Compound & Symmetry & Case & Theory & Remark & Result & experimental value \\
\hline
Tl2PtCl4Br2 & I4/mmm & Bi substituting for Pt, 1 in 4 & HSE & doubtful: it includes the strain energy of another functional's geometry & substitution energy 0.01 eV & - \\
AlB₂Fe₂ MAB phase & - & - & r²SCAN & - & net magnetic moment 0.60 μB per atom & net moment 0.48 μB/atom (at 2 K, by magnetometry, on a single crystal) \\
O₄PtSn & - & neutral O vacancy (next to 2 Pt and 1 Sn) in a sheet, 36-atom cell & HSE & doubtful & electron affinity 5.57 eV & - \\
HfAsP & P4/nmm & Zr substituting for Hf, 1 in 8 & r²SCAN & doubtful: the cells may differ in a second way, such as a distortion that only some of them made, so their differences needn't come from the stated change & mean distance from the doped site to its 9 nearest neighbours 2.791 Å & - \\